Q: What does PBE+D3(BJ) give for WMoSeTe3 [Pm]?
A: The a-axis lattice constant is 6.155 Å, the lattice constant b is 3.431 Å, the length of lattice vector c is 13.27 Å, the ρ_calc is 8.793 g/cm^3, the average nearest-neighbour interatomic distance is 2.688 Å and the β angle of the conventional unit cell is 90.16 deg.

Task: estimate the DFT (PBE) result for TaHfZr2Ge4 [No. 47] (+0.5% (010) biaxial strain).
Answer: a-axis lattice constant 3.915 Å, lattice constant b 4.954 Å, length of lattice vector c 7.720 Å, ρ_calc 9.231 g/cm^3, average nearest-neighbour interatomic distance 2.739 Å and d_min(Zr–first shell) 2.740 Å

Task: estimate the rev-vdW-DF2 result for TlAuAsCl [No. 156] (under 2 GPa).
Answer: a-axis lattice constant 4.257 Å, length of lattice vector c 7.318 Å, ρ_calc 7.398 g/cm^3, average nearest-neighbour interatomic distance 2.658 Å, d_min(Cl–first shell) 2.855 Å and distance from Cl to its farthest first-shell neighbor 2.855 Å

Q: What does DFT (PBE) give for BiCs [No. 14]?
A: The a-axis lattice constant is 15.80 Å, the lattice constant b is 7.865 Å, the length of lattice vector c is 14.77 Å, the ρ_calc is 5.371 g/cm^3, the average nearest-neighbour interatomic distance is 3.491 Å and the β angle of the conventional unit cell is 112.9 deg.

Q: What does DFT (PBEsol) give for NiPt3Si8 [No. 65] (under 5 GPa)?
A: The a-axis lattice constant is 7.968 Å, the lattice constant b is 11.20 Å, the length of lattice vector c is 3.984 Å, the ρ_calc is 8.111 g/cm^3, the average nearest-neighbour interatomic distance is 2.382 Å and the average nearest-neighbor distance at the 8-coordinate Pt site is 2.463 Å.

Q: What does PBE+D3(BJ) give for Pt4SSe3Te4 [P3m1] (+1% uniaxial strain along [0001])?
A: The a-axis lattice constant is 3.891 Å, the length of lattice vector c is 19.66 Å, the ρ_calc is 10.05 g/cm^3, the average nearest-neighbour interatomic distance is 2.598 Å, the d_min(Se–first shell) is 2.552 Å and the distance from Se to its farthest first-shell neighbor is 2.579 Å.

Q: What does DFT (PBEsol) give for zirconium orthogermanate [No. 115] (under 6 GPa)?
A: The a-axis lattice constant is 3.408 Å, the length of lattice vector c is 5.274 Å, the ρ_calc is 6.178 g/cm^3, the average nearest-neighbour interatomic distance is 1.942 Å, the d_min(Ge–first shell) is 1.909 Å and the distance from Ge to its farthest first-shell neighbor is 1.909 Å.

Measurements on Bi2Ir (P21/c) find a = 6.901, b = 6.788, c = 6.962 Å (powder, cell quoted from ICSD 424397, on the paper's own axes).
Task: estimate the DFT (r2SCAN) result for Bi2Ir [No. 14].
Answer: a-axis lattice constant 6.945 Å, lattice constant b 6.848 Å, length of lattice vector c 7.033 Å, ρ_calc 13.45 g/cm^3, average nearest-neighbour interatomic distance 2.729 Å and β angle of the conventional unit cell 115.7 deg

Task: estimate the PBE+D3(BJ) result for MoAsI [No. 160] (uniaxial [1-100] strain of -1%).
Answer: a-axis lattice constant 3.381 Å, length of lattice vector c 19.10 Å, ρ_calc 7.801 g/cm^3, average nearest-neighbour interatomic distance 2.615 Å, d_min(As–first shell) 2.546 Å and distance from As to its farthest first-shell neighbor 2.552 Å

Q: What does PBE+U give for Eu5BGe3 [P63/mcm]?
A: The a-axis lattice constant is 9.306 Å and the length of lattice vector c is 6.763 Å.

Task: estimate the DFT (PBEsol) result for ZrHf3O8 [No. 38].
Answer: a-axis lattice constant 3.572 Å, lattice constant b 7.142 Å, length of lattice vector c 10.34 Å, ρ_calc 9.504 g/cm^3 and average nearest-neighbour interatomic distance 2.064 Å

Task: estimate the DFT (PBEsol) result for SnSi3CGe3 [Cm] (+3% biaxial strain in the (001) plane).
Answer: a-axis lattice constant 12.93 Å, lattice constant b 3.956 Å, length of lattice vector c 6.521 Å, ρ_calc 4.391 g/cm^3, average nearest-neighbour interatomic distance 2.210 Å and d_min(Si–first shell) 1.917 Å

In experiments on CsAgF3 (I4/mcm), a = 6.489, c = 8.52 Å (tetragonal distorted perovskite).
Q: What does DFT (PBE) give for CsAgF3 perovskite [I4/mcm]?
A: The a-axis lattice constant is 6.544 Å, the length of lattice vector c is 8.772 Å, the ρ_calc is 5.266 g/cm^3 and the average nearest-neighbour interatomic distance is 2.336 Å.

Q: What does DFT (PBE) give for GaInSe2 [No. 23]?
A: The a-axis lattice constant is 6.607 Å, the lattice constant b is 7.977 Å, the length of lattice vector c is 8.063 Å, the ρ_calc is 5.353 g/cm^3 and the average nearest-neighbour interatomic distance is 2.701 Å.

Task: estimate the PBE+D3(BJ) result for FePSe3 [No. 148] (-1.5% (0001) biaxial strain) (remark: doubtful).
Answer: a-axis lattice constant 6.067 Å, length of lattice vector c 17.52 Å, ρ_calc 5.774 g/cm^3, average nearest-neighbour interatomic distance 2.290 Å, d_min(Fe–first shell) 2.374 Å and distance from Fe to its farthest first-shell neighbor 2.391 Å

Task: estimate the DFT (PBEsol) result for VTi3Si3Ge [No. 6] (+1% (010) biaxial strain).
Answer: a-axis lattice constant 4.332 Å, lattice constant b 3.497 Å, length of lattice vector c 7.557 Å, ρ_calc 5.104 g/cm^3, average nearest-neighbour interatomic distance 2.550 Å and d_min(V–first shell) 2.479 Å

Q: What does r2SCAN+D3(BJ) give for ReNbS2Se2 [No. 187]?
A: The a-axis lattice constant is 3.349 Å, the length of lattice vector c is 12.29 Å, the ρ_calc is 6.973 g/cm^3, the average nearest-neighbour interatomic distance is 2.489 Å, the d_min(Re–first shell) is 2.405 Å and the distance from Re to its farthest first-shell neighbor is 2.405 Å.

Q: What does DFT (PBEsol) give for MoWO6 [No. 4]?
A: The a-axis lattice constant is 3.902 Å, the lattice constant b is 7.442 Å, the length of lattice vector c is 7.602 Å, the ρ_calc is 5.653 g/cm^3, the average nearest-neighbour interatomic distance is 1.780 Å and the β angle of the conventional unit cell is 90.08 deg.

Q: What does PBE+U give for K3Eu2AuAs2 [P63/mmc]?
A: The a-axis lattice constant is 5.454 Å and the length of lattice vector c is 21.21 Å.

When FeB (Pnma) is measured, a = 5.502, b = 2.948, c = 4.06 Å (300 K, diffraction, on the paper's own axes). When unstrained FeB (Pnma) is measured, the density is 6.75 g/cm³.
Task: estimate the DFT (PBE) result for B27 iron monoboride (-1.5% (001) biaxial strain).
Answer: a-axis lattice constant 5.362 Å, lattice constant b 2.903 Å, length of lattice vector c 4.055 Å, ρ_calc 7.014 g/cm^3, average nearest-neighbour interatomic distance 1.950 Å and d_min(Fe–first shell) 2.120 Å

Experimentally, unstrained SiO2 (β-quartz, P6222) has a = 4.999, c = 5.459 Å and a density of 2.53 g/cm³ (high-temperature form).
Q: What does DFT (PBEsol) give for β-quartz silicon dioxide (uniaxial [1-100] strain of +4.5%)?
A: The a-axis lattice constant is 5.274 Å, the length of lattice vector c is 5.449 Å, the ρ_calc is 2.339 g/cm^3, the average nearest-neighbour interatomic distance is 1.630 Å, the d_min(Si–first shell) is 1.624 Å and the distance from Si to its farthest first-shell neighbor is 1.635 Å.

In experiments on unstrained InCuGeS4 (tetragonal), the density is 4.09 g/cm³ (calculated from lattice parameters, X-ray).
Q: What does DFT (PBE) give for InCuGeS4 [No. 82] (-2.4% (001) biaxial strain)?
A: The a-axis lattice constant is 5.494 Å, the length of lattice vector c is 10.51 Å, the ρ_calc is 3.972 g/cm^3, the average nearest-neighbour interatomic distance is 2.305 Å, the d_min(In–first shell) is 2.499 Å and the distance from In to its farthest first-shell neighbor is 2.499 Å.

Q: What does PBE+U give for Al4Zn4EuBe4 [No. 12]?
A: The a-axis lattice constant is 10.05 Å, the lattice constant b is 8.612 Å, the length of lattice vector c is 5.427 Å and the β angle of the conventional unit cell is 121.1 deg.

Task: estimate the DFT (PBEsol) result for EuSiCO [No. 156].
Answer: a-axis lattice constant 3.673 Å, length of lattice vector c 5.423 Å, ρ_calc 5.452 g/cm^3 and average nearest-neighbour interatomic distance 1.987 Å